Calculated properties

formula, symmetry, case, functional, remark, volume [Å³ per atom], observed
KCaTa2O6, Fm-3m, -, r²SCAN, -, 12.8, -
monoclinic Bi2Sr2O2Se3, "C2/m, no. 12", at 6 GPa, GGA-PBEsol, -, 21.7, "Bi2Sr2O2Se3 (P21/c) at ambient pressure: volume 24.33 Å³/atom (295 K, diffraction)"
RuPt2NiAl4, Cmmm, +1% biaxial strain in the (010) plane, r²SCAN, -, 13.4, -
monoclinic InGaAlSb3 (indium gallium aluminum antimonide), "Cm, no. 8", -1.5% uniaxial deformation along [001], HSE, -, 30.8, -
orthorhombic Mn-Pd-Cu compound MnPd3Cu4, "Immm, no. 71", -, r²SCAN, -, 13.3, -
SnGe14Si, R3m, -, PET-MAD-S 1.6 (machine-learned potential), -, 23.5, -
monoclinic Ag-Pt-Cu compound AgPtCu2, "P2/c, no. 13", "biaxial ε_∥ = +1%, (001) plane", r²SCAN, -, 14.3, -
trigonal ZrHf4SSe9, "P3m1, no. 156", -, r2SCAN+D3(BJ), -, 25.0, -
tetragonal Ti-W-Al compound Ti3WAl2, "P4/mmm, no. 123", -, PET-OMat-S (machine-learned potential), -, 16.3, -
Li2RhGa, F-43m, -2.4% biaxial strain in the (001) plane, N12, -, 12.7, unstrained Li2RhGa (F-43m): volume 13.72 Å³/atom (diffraction)
monoclinic CdHgZn2Te4 (cadmium mercury zinc telluride), "Cm, no. 8", -, Stillinger-Weber (force field), -, 31.0, -
cubic Ca-Co compound Ca8Co, "Fm-3m, no. 225", -1.5% uniaxial deformation along [110], GAM, -, 37.4, -
orthorhombic WAlO4 (tungsten aluminum oxide), "Cmmm, no. 65", "biaxial ε_∥ = +1.5%, (001) plane", MACE-MPA-0 (machine-learned potential), doubtful: it relaxed to a cell whose proportions differ from the given one's by over 8%, 10.8, unstrained WAlO4 (C2/m): volume 9.78 Å³/atom (diffraction)
Pb2MgSbAs, Cmc21, -, r²SCAN, -, 29.6, -
mu-Co6Ta7, -, "biaxial ε_∥ = -0.5%, (0001) plane", GGA-PBEsol, -, 13.8, -
tetragonal Co-Pt-Ni compound Co2Pt3Ni2, "I4mm, no. 107", -, GGA-PBEsol, -, 12.6, -